DFT results

* Cu₂O with 10^15 nitrogen dopant atoms per cubic centimetre, synthesized at 690 °C with the anion share set to 0.8: VASP (PBEsol) log₁₀ of the valence-band hole concentration in cm⁻³ 20.36
* F7 La1 Pb2 (Imm2): r²SCAN ρ 7.24 g cm⁻³, energy above the convex hull of competing phases 48 meV per atom
* Br|Ge1Si1|CN at −1.5% strain with 24×10¹² electrons per cm²: our DFT code (LDA, rigid bands) bandgap Stark shift 63 meV, gate bias 1.38 V, capacitance equivalent thickness 1.38 nm
* H–Si–O–Si–H dimers at −1% strain: VASP (PBE, half hole) left-atom Si 2p core level shift 1.10 eV, Si 2p CLS (right atom) 1.10 eV
* 3R-AgScO₂: HSE06 calculated band-gap energy 3.51 eV; vs lab value: optical gap = 3.8 eV (powder, diffuse reflectance)
* LiIrSe2 (P-3m1): r²SCAN E_f -0.76 eV atom⁻¹
* Cs2TiO3 (Cmcm): HSE06 calculated Eg^dir 5.14 eV
* cubic CeP₂O₇: r²SCAN net magnetization 0.00 μ_B/atom
* half-Heusler LuPdBi (F4̄3m): r²SCAN+rVV10 E_f -0.96 eV atom⁻¹
* BaAl2Ge2 (I4/mmm), (103) surface: r²SCAN surface energy γ 0.56 J/m²
* Al1 In1 S4 Si1(100) surface (I222): HSE06, with the vacuum from r²SCAN E_vac − E_VBM (HSE06) 6.27 eV, EA (HSE06) 2.75 eV
* Rh1 Ti2(103) surface (I4/mmm): r²SCAN+rVV10 surface energy γ 2.50 J/m²
* N2 Os1 Re4 Ti1(101̄2) surface (P6̄m2): r²SCAN surface energy γ 3.31 J/m²
* Th2N2Se (P-3m1): r²SCAN bulk modulus B0 123 GPa
* WFeP2 (P63/mmc): r²SCAN ρ 9.32 g cm⁻³, energy above the convex hull of competing phases 25 meV per atom, cohesive energy of the solid 5.26 eV atom⁻¹, total DOS at the Fermi energy 0.33 per eV per atom
* P1 Ru4 Si1(010) surface (P2₁/m): learned potential, on a structure that it relaxed and DFT didn't N adsorption energy from a machine-learned potential (structure relaxed with the same potential) -0.40 eV, O adsorption energy from a machine-learned potential (structure relaxed with the same potential) 0.01 eV, E_ads(N) − E_ads(O) (MLIP relaxation and energies) -0.42 eV